DFT results

Calculations on mitrofanovite Pt3Te4 in R-3m (under an applied pressure of 0.5 GPa) with r²SCAN yield a lattice constant a of 4.004 Å, a lattice constant c of 36.49 Å, a density of 10.77 g/cm³, a mean distance to the nearest neighbour of 2.646 Å, a shortest distance from Pt to its first shell of neighbours of 2.611 Å and a longest distance from Pt to its first shell of neighbours of 2.741 Å. In the lab, Pt3Te4 (trigonal layered mitrofanovite, R-3m) at ambient pressure shows a = 3.99, c = 35.4 Å (single crystal, hexagonal setting, synchrotron X-ray diffraction). With PBEsol, we obtain for Co1 Ni2 Ti1 in P4/mmm a lattice constant a of 3.502 Å, a lattice constant c of 3.636 Å, a density of 8.346 g/cm³, a mean distance to the nearest neighbour of 2.477 Å, a shortest distance from Ti to its first shell of neighbours of 2.477 Å and a longest distance from Ti to its first shell of neighbours of 2.524 Å. With r²SCAN, we obtain for Mg3 Mo1 O6 in R3 a lattice constant a of 5.118 Å, a lattice constant c of 13.79 Å, a density of 4.218 g/cm³ and a mean distance to the nearest neighbour of 1.951 Å. With HSE06+D3, we obtain for C18H10F6 in P-1 (at 2 GPa) a lattice constant a of 6.645 Å, a lattice constant b of 6.733 Å, a lattice constant c of 7.126 Å, a density of 1.818 g/cm³, a mean distance to the nearest neighbour of 1.192 Å and a shortest distance from F to its first shell of neighbours of 1.342 Å. Calculations on Cl2 H5 N1 in Imm2 with rev-vdW-DF2 yield a lattice constant a of 5.492 Å, a lattice constant b of 5.921 Å, a lattice constant c of 6.820 Å, a density of 1.347 g/cm³ and a mean distance to the nearest neighbour of 1.235 Å. Calculations on Ti6Fe2Co3Ir in I4mm (-4.5% biaxial strain in the (110) plane) with PBEsol yield a lattice constant a of 4.222 Å, a lattice constant c of 17.04 Å, a density of 8.443 g/cm³, a mean distance to the nearest neighbour of 2.526 Å, a shortest distance from Ir to its first shell of neighbours of 2.572 Å and a longest distance from Ir to its first shell of neighbours of 2.587 Å. Calculations on Hg1 Pb3 Te4 in P4/mmm with r²SCAN yield a lattice constant a of 4.548 Å, a lattice constant c of 12.90 Å, a density of 8.290 g/cm³, a mean distance to the nearest neighbour of 3.187 Å, a shortest distance from Hg to its first shell of neighbours of 3.172 Å and a longest distance from Hg to its first shell of neighbours of 3.216 Å. Calculations on C2 Ga1 Pb1 Sc4 in P-6m2 with r²SCAN yield a lattice constant a of 3.359 Å, a lattice constant c of 14.73 Å, a density of 5.546 g/cm³ and a mean distance to the nearest neighbour of 2.495 Å. With PBE, we obtain for Bi2 Cr2 Fe1 Ti2 in I4/m a lattice constant a of 10.43 Å and a lattice constant c of 4.716 Å. With PBEsol, we obtain for Co3 Y4 Zn1 in Pmm2 (under biaxial strain of -0.5% in the (010) plane) a lattice constant a of 3.944 Å, a lattice constant b of 3.994 Å, a lattice constant c of 10.21 Å, a density of 6.175 g/cm³, a mean distance to the nearest neighbour of 2.594 Å and a shortest distance from Y to its first shell of neighbours of 2.755 Å. Calculations on Hg1 S5 Se1 Zn5 in P3m1 with HSE06 yield a lattice constant a of 3.915 Å, a lattice constant c of 19.37 Å, a density of 4.951 g/cm³, a mean distance to the nearest neighbour of 2.375 Å, a shortest distance from Se to its first shell of neighbours of 2.434 Å and a longest distance from Se to its first shell of neighbours of 2.467 Å. Calculations on Hf1 Pt2 S2 Se4 in P3m1 (under biaxial strain of -0.8% in the (0001) plane) with HSE06+D3 yield a lattice constant a of 3.631 Å, a lattice constant c of 17.14 Å, a density of 8.046 g/cm³, a mean distance to the nearest neighbour of 2.491 Å, a shortest distance from Pt to its first shell of neighbours of 2.407 Å and a longest distance from Pt to its first shell of neighbours of 2.483 Å.